{"compound": "triclinic Cs₂F₉SbTl₄", "space_group": "P1, No. 1", "method": "r2SCAN+rVV10", "energy of formation [eV per atom]": -2.34}
{"compound": "hexagonal Ba₂O₉Si₃Sr", "space_group": "P6₃/m, No. 176", "method": "r2SCAN", "energy of formation [eV per atom]": -3.19}
{"compound": "orthorhombic CsF₅Zn₂", "space_group": "Fdd2, No. 43", "method": "PBE", "energy of formation [eV per atom]": -2.40}
{"compound": "orthorhombic NOP", "space_group": "Cmmm, No. 65", "system": "treated as non-magnetic", "method": "r2SCAN", "energy of formation [eV per atom]": -0.90, "experiment": "NOP (alloy, I-42d): formation enthalpy = -371.7 kJ/mol (298 K, high-temperature solution calorimetry in sodium molybdate melt)"}